Computed values

hexagonal close-packed Y
functional: r2SCAN meta-GGA
V/N: 34 A^3/atom
lab value: volume = 33.18 Å³/atom (diffraction)

BaPbF2I2 (R-3m)
functional: SevenNet-0 (machine-learned potential)
bulk modulus B_0: 24 GPa

costibite CoSbS, (100)-plane biaxial strain: -2%
functional: DFT (PBEsol)
strain-induced change in total energy: 11.51 meV/atom
average in-plane stress (σ_xx + σ_yy)/2 (tensile > 0): -5.716 GPa

Cs3As (Fm-3m), at a pressure of 2 GPa
functional: r2SCAN+SOC
VRH shear modulus G: 6.91 GPa
VRH Young's modulus: 18.85 GPa
single-crystal elastic constant C11: 24.48 GPa
single-crystal elastic constant C12: 22.36 GPa
single-crystal elastic constant C44: 18.25 GPa

Heusler LuCu2In (Fm-3m)
functional: RPBE
V/N: 18 A^3/atom
lab value: volume = 17.24 Å³/atom (diffraction)

ZrTaS2Te2, sheet
functional: DFT (PBEsol)
density of electronic states g(E) within roughly 0.2 eV on either side of the Fermi level: 0.555 states/eV per atom

Ga2SeS, nanosheet
functional: DFT (PBE)
average in-plane Young's modulus Y_2D: 70.69 N/m

ZrHfO4 (I-4m2), on the lattice of ZrTiO4
functional: PBE0
calculated band gap: 6.7 eV